First-principles data

According to PET-OMat-S (machine-learned potential), CoPtO2 delafossite (remark: without LO-TO splitting) has a highest-frequency Γ mode without LO–TO splitting of 696 cm-1. When it is measured, the highest zone-centre phonon is 728 cm⁻¹ (delafossite, A1g, highest of Raman-active modes only, Raman scattering).

According to DFT-HSE06, MgBi2HfO6 [R3] (+3% shear strain between [11-20] and [0001]) (remark: without LO-TO splitting) has a highest-frequency Γ mode without LO–TO splitting of 704 cm-1.

At the SevenNet-l3i5 (machine-learned potential) level, Au2RbKCs2P2 [Pm] (at p = 8 GPa) (remark: without LO-TO splitting) shows a highest-frequency Γ mode without LO–TO splitting of 357 cm-1.

At the DFT-PBEsol level, Al6InSb3As4 [C2/m] (remark: without LO-TO splitting) shows a highest-frequency Γ mode without LO–TO splitting of 274 cm-1.

At the DFT-PBEsol level, wurtzite zinc(II) oxide (biaxially strained by -1.5% in the (10-10) plane) (remark: without LO-TO splitting) shows a highest-frequency Γ mode without LO–TO splitting of 535 cm-1. When ZnO (P63mc) is measured, the highest zone-centre phonon is 552 cm⁻¹ (the silent B1 mode, at 10 K, by inelastic neutron scattering, on a single crystal).

At the MACE-MPA-0 (machine-learned potential) level, stannite-type ZnCu2GeTe4 (ε_[110] = -1.5%, uniaxial) (remark: without LO-TO splitting) shows a highest-frequency Γ mode without LO–TO splitting of 201 cm-1.

At the DFT-r2SCAN level, PbSiGe2 [Pmm2] (remark: without LO-TO splitting) shows a highest-frequency Γ mode without LO–TO splitting of 343 cm-1.

At the r2SCAN+rVV10 level, Na2RuI6 [R-3] (remark: without LO-TO splitting) shows a highest-frequency Γ mode without LO–TO splitting of 197 cm-1.

According to GFN1-xTB (tight binding), SnGe [P3m1] (remark: without LO-TO splitting) has a highest-frequency Γ mode without LO–TO splitting of 258 cm-1.

At the DFT-PBEsol level, ZrNbCGa [P-3m1] (remark: without LO-TO splitting) shows a highest-frequency Γ mode without LO–TO splitting of 628 cm-1.

According to DFT-HSE06, TlTeS [Cmcm] (at p = 4.5 GPa) (remark: doubtful: it relaxed to a cell whose proportions differ from the given one's by over 8%; without LO-TO splitting) has a highest-frequency Γ mode without LO–TO splitting of 260 cm-1.

According to Stillinger-Weber (force field), Zn2Cd4Se5Te [P3m1] (at p = 0.5 GPa) (remark: without LO-TO splitting) has a highest-frequency Γ mode without LO–TO splitting of 314 cm-1.